Computed values

X2-Y₂SiO₅ by revPBE => high-frequency dielectric constant 3.45; vs experimental value: electronic permittivity = 3.11 (least principal value, infrared generalized ellipsometry)
chalcopyrite ZnSnP₂ in I4̄2d by r2SCANh => lattice parameter along the a axis 5.645 Å, c-axis lattice parameter 11.305 Å; vs experimental value: a = 5.65, c = 11.3 Å
scheelite-type NaIO₄ in I4₁/a by HSE06+D3 => volume per atom 13.5 Å³/atom; vs experimental value: volume = 14.18 Å³/atom (diffraction)
orthorhombic Ba₅(BO₃)₃F in Pnma, geometry optimized with r2SCAN by HSE06 => theoretical band gap 5.68 eV; vs experimental value: optical gap = 5.42 eV (orthorhombic, Sr5(BO3)3F type, single crystal, 80 K, optical absorption)
cubic Tl₃TaS₄ in I4̄3m by HSE06 => theoretical band gap 3.29 eV; vs experimental value: band gap = 2.6 eV
MAX-phase Ti₂AlN by BLYP => volume per atom 13.7 Å³/atom
perovskite KNiF₃ by r2SCAN+D3 => effective isotropic shear modulus μ 48.1 GPa, polycrystalline elastic modulus E 123 GPa, ν (polycrystalline) 0.278, C11 178 GPa, C12 49.3 GPa, C13 49.3 GPa; vs experimental value: shear modulus = 45.6 GPa (VRH average of elastic constants of Rousseau et al.), Poisson's ratio = 0.273 (perovskite, 298 K, Hill average of measured single-crystal constants, ultrasonic pulse)
Cs2CdSn3Se8 in P212121 by vdW-DF-cx => volume per atom 32.7 Å³/atom; vs experimental value: volume = 33.44 Å³/atom (293 K, diffraction)
cubic Li₂O in Fm3̄m, geometry optimized with r2SCAN by G0W0 from r2SCAN => theoretical band gap 8.20 eV; vs experimental value: band gap = 8.0 eV
rhodochrosite (MnCO₃) in R3̄c by PBEsol, at 300 K with vibrations, on the crystal relaxed again in that => volume per atom 10.1 Å³/atom; vs experimental value: volume = 10.32 Å³/atom (diffraction)
Heusler Rh₂MnGe in Fm3̄m by BEEF-vdW => enthalpy of formation -0.47 eV/atom
magnesite (MgCO₃) in R3̄c by HSE06 => theoretical band gap 7.17 eV
LiCu3TiS4 in P-43m by HSE06 => lattice parameter along the a axis 5.519 Å; vs experimental value: a = 5.506 Å (single crystal, 293 K, single-crystal X-ray diffraction)
Tl2TeBr6 in P4/mnc by r2SCAN, corrected for spin-orbit coupling => enthalpy of formation -0.65 eV/atom
Hg3AsS4Br in P63mc by optB86b-vdW => volume per atom 25.2 Å³/atom
tetragonal CeC₂ in I4/mmm by vdW-DF-cx => enthalpy of formation -0.20 eV/atom; vs experimental value: formation enthalpy = -97.1 kJ/mol (tetragonal, 298 K)
orthorhombic La₄FeSb₂Se₁₀ in Pbcm by RPBE (remark: in its own antiferromagnetic order) => magnetic moment per atom 0.00 μ_B/atom
Cr23C6 in Fm-3m by rVV10 => enthalpy of formation -0.03 eV/atom; vs experimental value: formation enthalpy = -328.4 kJ/mol (cubic, 298 K)
sillenite-type Bi₁₂GeO₂₀ by rev-vdW-DF2 => lattice parameter along the a axis 10.196 Å; vs experimental value: a = 10.14 Å (single crystal)
monoclinic Cs₂ZnGe₃S₈ in P2₁/c by rVV10 (remark: it relaxed far from the starting structure) => lattice parameter along the a axis 7.315 Å, unit cell dimension b 17.191 Å, c-axis lattice parameter 14.906 Å, crystallographic angle β 124.97 °
monoclinic Mo₂S₃ in P2₁/m by r2SCANh => volume per atom 16.6 Å³/atom; vs experimental value: volume = 16.48 Å³/atom (diffraction)
hexagonal W₅B₂₁ in P6₃/m by HSE06 (remark: perhaps far from converged in the k-mesh) => effective isotropic shear modulus μ 266 GPa, polycrystalline elastic modulus E 618 GPa, ν (polycrystalline) 0.160
C40 TaSi2 in P6422 by BEEF-vdW => volume per atom 14.6 Å³/atom; vs experimental value: volume = 14.47 Å³/atom (diffraction)
MnSiO3 in P21/c by r2SCAN => volume per atom 11.6 Å³/atom; vs experimental value: volume = 11.39 Å³/atom (diffraction)